compound	space group	case	functional	remark	atomic volume [Å^3/atom]	observed
CsRbSr2P2	P4mm	-	PBEsol+D3	-	35.9	-
AsCl$_6$K$_2$Tl	R3, #146	-	DFT (r2SCAN)	-	31.5	-
cubic copper nitride	-	-	MS-B86bl	-	13.7	volume = 13.87 Å³/atom (diffraction)
La$_2$PdRu	Amm2, #38	-	PET-OMat-S (machine-learned potential)	-	24.6	-
MgHgZn2S4	R3m	-	DFT (r2SCAN)	-	21.8	-
tungsten trioxide	P4/nmm, #129	(100) biaxial strain, ε = -1.2%	hybrid DFT (HSE06)	-	13.7	unstrained WO3 (P4/nmm): volume = 13.83 Å³/atom (diffraction)
LaF2I	R-3m	-	HSE06+D3	-	22.4	-
Mo3As2P	R32	-	DFT (r2SCAN)	-	15.6	-
WSnS2Se2	P-3m1	-	r2SCAN+rVV10	-	21.9	-
HfScAu8Zn2	P-1	at 3 GPa	DFT (r2SCAN)	-	17.1	-
Al$_4$YZr$_5$	P4/mmm, #123	-	DFT (PBEsol)	-	20.1	-
WS3	Pmma	-	hybrid DFT (HSE06)	doubtful: it relaxed to a cell whose proportions differ from the given one's by over 8%	32.2	-
AlAs$_3$Ga$_3$P	R3m, #160	(11$\bar{2}$0) biaxial strain, ε = -2.4%	PET-OMAD-S (machine-learned potential)	-	21.4	-
PbSiTi$_{10}$	C2/m, #12	-	HSE12s	-	17.1	-
Lu$_2$MgN	P6$_3$/mmc, #194	-	DFT (r2SCAN)	-	20.1	-
antimony selenide	P$\bar{3}$m1, #164	-	optB86b-vdW	-	27.8	Sb2Se3 (Pnma): volume = 26.92 Å³/atom (diffraction)